When chalcopyrite ZnSnAs$_2$ (space group #122) is calculated with HSE06, the volume is 25.5 Å³/atom. As measured, it has a volume of 25.04 Å³/atom (diffraction). When V$_3$Mn (space group #65) is calculated with AM05, the volume is 12.2 Å³/atom. We ran r2SCAN+D4 on ZnPSe2S (space group P-1) and found that its volume is 22.0 Å³/atom. When Al$_4$PAs$_2$Sb (space group #160) is calculated with LDA, the volume is 23.3 Å³/atom. We ran WC on Cu2AlBSe4 (space group I-4) and found that its volume is 19.0 Å³/atom. We ran SOGGA on K2S2O5 (space group P21/m) and found that its volume is 17.6 Å³/atom. When it is measured, the volume is 17.50 Å³/atom (diffraction). We ran r2SCAN+rVV10 on Sc$_3$Ru$_2$Ni (space group #123) and found that its volume is 15.9 Å³/atom. When D022-Mn$_3$Ga (uniaxial strain ∥ [001]: -2%) is calculated with PBEsol, the volume is 11.9 Å³/atom. When BeHg$_3$S$_4$ (space group #215) is calculated with r2SCAN+SOC, the volume is 22.3 Å³/atom. We ran PBEsol+D3(BJ) on Ga$_2$C (space group #194) and found that its volume is 13.6 Å³/atom. When InGaAs$_2$ (space group #8) is calculated with LDA, the volume is 24.8 Å³/atom. When Ba$_2$ScBiO$_6$ (space group #148) ((0001)-plane biaxial strain: -1%) is calculated with mBEEF, the volume is 14.8 Å³/atom. We ran r2SCAN on AlAu (space group #164) (superlattice, 4/4 stacking) and found that its volume is 16.8 Å³/atom. We ran rev-vdW-DF2 on BaInGa$_3$ (space group #119) ((001)-plane biaxial strain: +2%) and found that its volume is 25.0 Å³/atom. When PbO2 (space group I41/amd) is calculated with PBEsol, the volume is 16.1 Å³/atom. Experimentally, PbO2 (P42/mnm) has a volume of 13.88 Å³/atom (diffraction). We ran SCAN+rVV10 on In$_2$Sb$_2$TeS$_3$Se$_2$ (space group #6) and found that its volume is 28.2 Å³/atom.